Calculated properties

V$_{2}$ZnO$_{4}$ (I4$_{1}$/amd, no. 141), (100) in-plane biaxial strain of +2% / BEEF-vdW / DOS near E$_{F}$ (about ±0.4 eV): 0.609 states/eV per atom / largest on-site spin moment: 1.659 μ_B; vs experimental value: unstrained V2ZnO4 (I41/amd): ordered moment 0.65 μB (for V, 1.8 K, neutron powder diffraction)